Computed values

## Pb4GeSeTe4 in R3m
MACE-MPA-0 (machine-learned potential) results
formation energy: -0.37 eV/atom

## Pb3Ge5S3Se5, two-dimensional structure
GGA-PBEsol results
calculated band gap: 0.76 eV

## Na2PdC2 in P-3m1
GGA-PBEsol results
volume: 17.9 Å³/atom

## Pb2MnS3 in C2/m, -0.8% biaxial strain in the (100) plane
GGA-PBEsol results
volume: 22.1 Å³/atom

## InGaAl2N4 in P3m1, under uniaxial strain of +1% in the [1-100] direction, other dimensions fixed
GGA-PBEsol results
mean electron effective mass: 0.19 m_e

## ordered AlTe0.5Se0.5 in P-6m2, under +4.5% shear between [11-20] and [0001]
r2SCAN+D4 results
hole mass (harmonic mean over directions): 0.450 m_e
energy relative to the unstrained cell: 1.112 meV/atom
shear stress: 0.250 GPa

## SnV2CGe2 in I-4m2, lattice fixed to that of SnSi2CGe2
AM05 results
calculated band gap: 0.00 eV

## cubic CdS in F-43m
LAK results
Poisson's ratio (Hill average): 0.387
longitudinal speed of sound in a polycrystal: 4.128 km/s
transverse speed of sound in a polycrystal: 1.771 km/s
elastic Debye temperature: 199.7 K
lab value: CdS (P63mc): Poisson's ratio = 0.364 (isotropic average of measured elastic constants), longitudinal speed of sound = 4.5 km/s (single crystal, 300 K, piezoelectrically active mode); CdS (hexagonal, P63mc): Debye temperature = 215 K; CdS (wurtzite, P63mc): transverse speed of sound = 1.84 km/s